PBE+D3(BJ) run on chalcopyrite CdSiAs2 (I-42d), +1.5% biaxial strain in the (001) plane finished: V/N = 24.3 Å3/atom
PBE+U run on MnHgTe2 (Cm) finished: magnetic moment per atom = 0.00 μ_B/atom
PET-OMat-S+D3(BJ) (machine-learned potential) run on ZnMgO2 (P4/mmm), biaxial ε∥ = -3%, (001) plane (remark: without LO-TO splitting) finished: maximum zone-center phonon frequency (no LO-TO splitting) = 479 1/cm
DFT-PBEsol run on NbTaLi2O6 (P4/m) finished: calculated lowest direct bandgap = 2.339 eV
DFT-PBE run on HfTaTi2O8 (Cmmm) (remark: doubtful) finished: average DOS within approximately ±0.4 eV of the Fermi level = 0.332 states/eV per atom, DOS spin polarization near EF = 64.56 %
DFT-PBE run on tantalum pentoxide (Ta2O5) (Pmm2) finished: unit-cell parameter a = 3.866 angstrom, lattice constant b = 7.416 angstrom, cell parameter along the c axis = 6.231 angstrom, density = 8.215 g/cc, mean nearest-neighbour distance = 1.949 angstrom, minimum nearest-neighbour distance for Ta = 1.929 angstrom; vs expt.: Ta2O5 (orthorhombic): density 8.02 g/cm³ (theoretical density)
DFT-HSE06 run on FePS3 (C2/m), -1.2% biaxial strain in the (001) plane (remark: not the ground state) finished: maximum local spin moment = 3.498 μB; vs expt.: unstrained FePS3 (monoclinic layered, C2/m): ordered moment 4.52 μB (single crystal, for Fe, 2 K, single-crystal neutron diffraction)
DFT-PBEsol run on ZnCa3O4 (Pm-3m) (remark: without LO-TO splitting) finished: maximum zone-center phonon frequency (no LO-TO splitting) = 410 1/cm